* RbCoI4 (P-1): r²SCAN+U+rVV10 volume 41.7 Å³ per atom
* CdIn2SeS3 (Imm2): r²SCAN volume 24.1 Å³ per atom
* CH3NCl5 (P-3): r²SCAN+D4 volume 19.1 Å³ per atom
* Pd3Zn4 (R-3m): r²SCAN volume 14.0 Å³ per atom
* La2O2Te (I4/mmm): PBE volume 22.6 Å³ per atom; vs observed: volume 22.13 Å³/atom (diffraction)
* chalcopyrite ZnGeSb2: r²SCAN volume 28.4 Å³ per atom
* Cs2Mg3SiAs4 (C222): r²SCAN volume 28.7 Å³ per atom
* LiLa3Mn2O9 (P-3c1): r²SCAN+U volume 11.4 Å³ per atom
* Na4HgSb2 (R-3m): r²SCAN+rVV10 volume 33.0 Å³ per atom
* Ba2AsCl (R-3m): r²SCAN+rVV10 volume 35.9 Å³ per atom
* Ca2Mn3O8 (C2/m): r²SCAN+U volume 11.5 Å³ per atom; vs observed: volume 11.53 Å³/atom (diffraction)
* KSbO3 (R-3): HSE06 volume 15.4 Å³ per atom; vs observed: volume 15.11 Å³/atom (diffraction)
* Co7Ni (R-3m): r²SCAN volume 10.7 Å³ per atom
* Hf3GeO8 (P-43m): HSE06 volume 10.6 Å³ per atom
* Gd2MgSb4 (P-4m2): r²SCAN+rVV10 volume 28.3 Å³ per atom
* CuAu3S2 (R-3m): r²SCAN+rVV10 volume 22.9 Å³ per atom
* Li3Nd2LuSe4S2 (P-3m1): r²SCAN volume 23.1 Å³ per atom
* NiB (I4/mmm): r²SCAN volume 10.8 Å³ per atom; vs observed: NiB (Cmcm): volume 8.02 Å³/atom (diffraction)
* CaPtAl2 (Cmcm): r²SCAN volume 20.0 Å³ per atom
* Rb2Fe(SO4)F2 (P21/m): r²SCAN+U volume 16.5 Å³ per atom
* FeS (R32): r²SCAN volume 15.1 Å³ per atom; vs observed: FeS (P-62c): volume 15.10 Å³/atom (diffraction)
* CaZrN2 (R-3m): r²SCAN volume 13.3 Å³ per atom
* K4H2S (R-3m): r²SCAN+rVV10 volume 31.0 Å³ per atom
* Zr3Ti3B2S4 (P3m1): r²SCAN volume 15.4 Å³ per atom
* LuBiSe3 (P21/m): r²SCAN+rVV10 volume 28.9 Å³ per atom
* Co2O(PO4) (P4122): r²SCAN volume 10.8 Å³ per atom
* AuBe5-type ZrNi5 (F-43m): PBEsol volume 12.0 Å³ per atom
* RbWN2 (Fd-3m): r²SCAN volume 20.4 Å³ per atom
* Li2WO4 (I-42d): PBE volume 13.1 Å³ per atom; vs observed: Li2WO4 (C2/c): volume 10.36 Å³/atom (diffraction)
* cubic LiI: PBE volume 27.3 Å³ per atom; vs observed: volume 27.00 Å³/atom (diffraction)
* NbPtIn (P-62m): r²SCAN volume 17.8 Å³ per atom
* Cs2CoO3 (C2/m): r²SCAN volume 21.9 Å³ per atom